{"compound": "SrSnO3", "space_group": "Imma", "system": "+3.6% uniaxial strain along [010]", "method": "MACE-MPA-0 (machine-learned potential)", "strain energy [meV/atom]": 9.836, "uniaxial tensile stress (negative in compression) [GPa]": 6.096}
{"compound": "C12H10CuN12", "space_group": "P-1", "system": "+1.5% biaxial strain in the (001) plane", "method": "PBE0-1/3", "magnetic moment per atom [Bohr magnetons per atom]": 0.03}
{"compound": "cubic perovskite TlNiF3", "space_group": "Pm-3m", "method": "DFT (PBEsol)", "remark": "not the ground state", "K0 [GPa]": 89}
{"compound": "W4ReMo3Sn4", "space_group": "Amm2", "system": "(100) in-plane biaxial strain of -0.75%", "method": "DFT (PBEsol)", "D(E) averaged from about 0.4 eV below to about 0.4 eV above EF [states/eV per atom]": 0.426, "strain energy [meV/atom]": 2.211, "direction-averaged in-plane stress σip (positive for tension) [GPa]": -2.696}
{"compound": "In4HgS3", "space_group": "P2/c", "method": "DFT (PBEsol)", "formation enthalpy [eV per atom]": -0.35}
{"compound": "MgV2O4", "space_group": "I41/amd", "system": "at 2.5 GPa", "method": "CAM-B3LYP", "magnetic moment per atom [Bohr magnetons per atom]": 0.00}
{"compound": "CsCoBr3", "space_group": "P63/mmc", "method": "MACE-MPA-0 (machine-learned potential)", "min. optical phonon freq. at Γ (imag. as negative) [cm^-1]": 31.06}
{"compound": "Cr3Pt13", "space_group": "Amm2", "method": "DFT (r2SCAN)", "remark": "not the ground state", "formation enthalpy [eV per atom]": -0.22}
{"compound": "Cd3GeS3Te", "space_group": "Amm2", "system": "cell parameters taken from Cd3SnS3Te", "method": "DFT (r2SCAN)", "mean nearest-neighbour distance [Å]": 2.648, "average Ge-site bond length (6 nearest neighbors) [Å]": 2.901}
{"compound": "Nb3In", "space_group": "P6_3/mmc", "method": "DFT (r2SCAN)", "reflectance at 589 nm [%]": 57.06, "n at 589 nm": 4.083, "extinction coefficient k at 589 nm": 3.492, "n at 193 nm": 1.707, "extinction coefficient k at 193 nm": 2.315}
{"compound": "C6H4BrNO", "space_group": "P2_1", "method": "DSH", "calculated minimum direct band gap [eV]": 4.043}
{"compound": "FeGe2", "space_group": "C2/m", "method": "PET-OMat-S (machine-learned potential)", "formation enthalpy [eV per atom]": -0.09}
{"compound": "FeCo2Ru5", "space_group": "Cmmm", "system": "cell parameters taken from FeCo2Ni5", "method": "HISS", "calculated bandgap energy [eV]": 0.00}
{"compound": "V3B4", "space_group": "Immm", "system": "at p = 4 GPa", "method": "DFT (r2SCAN)", "a [Å]": 2.958, "b [Å]": 3.013, "cell parameter along the c axis [Å]": 13.11, "density [g/cc]": 5.574, "mean nearest-neighbour distance [Å]": 1.944, "minimum distance from B to its nearest neighbors [Å]": 1.719, "experiment": "V3B4 (Immm): a = 2.982, b = 3.06, c = 13.225 Å (295 K, diffraction, on the paper's own axes); V3B4 (Immm) at ambient pressure: density 5.46 g/cm³ (X-ray)"}
{"compound": "anatase TiO2", "space_group": "I4_1/amd", "system": "under +1.12% shear between [001] and [100]", "method": "hybrid DFT (HSE06)", "average electron effective mass [m0]": 0.61, "experiment": "unstrained TiO2 (anatase, I41/amd): electron mass 1 m_e (smallest effective mass, slightly oxygen-deficient)"}
{"compound": "Co3Pd2Fe3", "space_group": "P3m1", "system": "cell parameters taken from Co3Pd2Ge3", "method": "HSE12s", "magnetic moment per atom [Bohr magnetons per atom]": 2.12}
{"compound": "Fe4Pd4Ni", "space_group": "I4/mmm", "method": "DFT (PBEsol)", "magnetic moment per atom [Bohr magnetons per atom]": 1.50}
{"compound": "WMo4C3", "space_group": "I4/mcm", "method": "DFT (r2SCAN)", "cell volume per atom [Å³/atom]": 11.7}
{"compound": "Co5Ir", "space_group": "P4/mmm", "system": "(001) in-plane biaxial strain of -1.5%", "method": "DFT-LDA", "magnetic moment per atom [Bohr magnetons per atom]": 1.16}
{"compound": "Mg2SnSi2O8", "space_group": "C2/m", "method": "DFT (r2SCAN)", "remark": "doubtful", "hole eff. mass (directional harmonic avg.) [m0]": 2.838}
{"compound": "C2H5N3O3", "space_group": "Cc", "system": "at p = 1 GPa", "method": "HSE06+D3(BJ)", "remark": "doubtful", "hole eff. mass (directional harmonic avg.) [m0]": 3.369}
{"compound": "Cu2SnTe3", "space_group": "Cc", "system": "-1% strain applied along the [001] axis", "method": "DFT (PBEsol)", "D(E) averaged from about 0.4 eV below to about 0.4 eV above EF [states/eV per atom]": 0.253, "strain energy [meV/atom]": 0.571, "uniaxial tensile stress (negative in compression) [GPa]": -0.568}
{"compound": "C2HgN2O2", "space_group": "Cmce", "method": "rev-vdW-DF2", "formation enthalpy [eV per atom]": 0.33, "experiment": "formation enthalpy 64 kcal/mol, or 0.396 eV/atom (298 K)"}
{"compound": "FeCo5Pd", "space_group": "R3m", "system": "-1.6% strain applied along the [11-20] axis", "method": "EAM (force field)", "strain energy [meV/atom]": 1.456, "uniaxial tensile stress (negative in compression) [GPa]": -2.567}
{"compound": "PdRuF6", "space_group": "P3", "method": "optPBE-vdW", "remark": "doubtful: a missing or small moment may come from starting with too little spin, or none", "magnetic moment per atom [Bohr magnetons per atom]": 0.18}
{"compound": "CsAgCdS2", "space_group": "P2/c", "method": "DFT (PBEsol)", "remark": "doubtful: it relaxed to a cell whose proportions differ from the given one's by over 8%", "average electron effective mass [m0]": 0.34}
{"compound": "Li2CaNb2O7", "space_group": "I4/mmm", "method": "SCAN", "hole eff. mass (directional harmonic avg.) [m0]": 1.770}
{"compound": "CaLa2RhO6", "space_group": "R-3", "system": "(0001) in-plane biaxial strain of -0.75%", "method": "DFT (PBEsol)", "DOS spin polarization near EF [%]": -84.02, "largest single-site spin moment (m_max) [μ_B]": 0.539, "strain energy [meV/atom]": 1.184, "direction-averaged in-plane stress σip (positive for tension) [GPa]": -1.944}
{"compound": "Ta3WSeTe7", "space_group": "R3m", "method": "r2SCAN+rVV10", "density [g/cc]": 8.925, "mean nearest-neighbour distance [Å]": 2.751, "a [Å]": 3.625, "cell parameter along the c axis [Å]": 83.31, "average Ta-site bond length (6 nearest neighbors) [Å]": 2.785}
{"compound": "Ir7Al3", "space_group": "C2/m", "system": "(010) in-plane biaxial strain of +1%", "method": "DFT (r2SCAN)", "a [Å]": 13.57, "b [Å]": 4.055, "cell parameter along the c axis [Å]": 5.315, "density [g/cc]": 16.79, "mean nearest-neighbour distance [Å]": 2.523, "minimum distance from Ir to its nearest neighbors [Å]": 2.513}
{"compound": "Ta2Ir3Co3", "space_group": "Pm", "system": "cell parameters taken from Mo2Ir3Co3", "method": "MS2", "calculated bandgap energy [eV]": 0.00}
{"compound": "SnClF3", "space_group": "Cmcm", "system": "at p = 3 GPa", "method": "DFT (r2SCAN)", "calculated bandgap energy [eV]": 2.74}